Compound; Space group; Method; V/N [Å^3/atom]; expt.
NiCO3; R-3c; BLYP; 9.6; volume = 8.98 Å³/atom (diffraction)
yellow-phase CsSnI3; Pnma; HSE06; 45.9; volume = 43.59 Å³/atom (300 K, diffraction)
monoclinic Ba2V2Te2O11; P21/m; AM05; 16.4; volume = 16.18 Å³/atom (293 K, diffraction)
α-Sc; -; HSE06; 25.1; volume = 25.00 Å³/atom (diffraction)
Ni2TiAl; Fm-3m; PBE0; 12.5; -
YbCd6; I23; PBE+D3; 22.2; volume = 22.76 Å³/atom (diffraction)
Y3Ga5O12 garnet; -; revPBE; 12.2; volume = 11.55 Å³/atom (diffraction)
monoclinic BaGa2Si2O8; C2/c; revPBE; 15.6; volume = 14.66 Å³/atom (diffraction)
ZrGeO4; I41/a; PBEsol, at 300 K with vibrations, on the crystal relaxed again in that; 10.5; volume = 10.41 Å³/atom (diffraction)
beta-CdTeO3; Pnma; AM05; 15.0; volume = 14.95 Å³/atom (293 K, diffraction)
β-AgI; P63mc; r2SCAN; 35.5; volume = 34.03 Å³/atom (diffraction)
spinel Ag2MoO4; -; rVV10; 14.8; volume = 14.45 Å³/atom (298 K, diffraction)
fcc Pb; -; RPBE; 33.3; volume = 30.32 Å³/atom (diffraction)
C15 HfV2; Fd-3m; revPBE+D3; 15.4; volume = 16.80 Å³/atom (diffraction)
Pb2NbO2(SeO3)2Cl; P21; optB88-vdW; 16.6; volume = 16.40 Å³/atom (293 K, diffraction)
Er3Al5O12 garnet; -; optB88-vdW; 10.8; volume = 10.78 Å³/atom (293 K, diffraction)
spinel FeV2O4; -; revTPSS; 10.6; volume = 10.79 Å³/atom (diffraction)
C54 TiSi2; Fddd; PET-OMATPES (a learned potential that was trained on r2SCAN), at its own relaxed structure and not DFT's; 14.0; volume = 14.14 Å³/atom (diffraction)
γ-CuTi-type TiAg; -; PET-OMATPES (a learned potential that was trained on r2SCAN), at its own relaxed structure and not DFT's; 17.1; TiAg (P4/mmm): volume = 17.17 Å³/atom (diffraction)
B2 LuPd; -; PET-MAD (a learned potential that was trained on r2SCAN), at its own relaxed structure and not DFT's; 19.8; volume = 20.04 Å³/atom (diffraction)
W; -; BLYP; 16.7; volume = 15.85 Å³/atom (diffraction)
chiolite (Na5Al3F14); -; vdW-DF3-opt2; 11.6; volume = 11.63 Å³/atom (diffraction)
anatase TiO2; I41/amd; B3LYP; 11.6; volume = 11.36 Å³/atom (diffraction)
A15 V3Si; Pm-3n; revPBE; 13.2; volume = 13.03 Å³/atom (diffraction)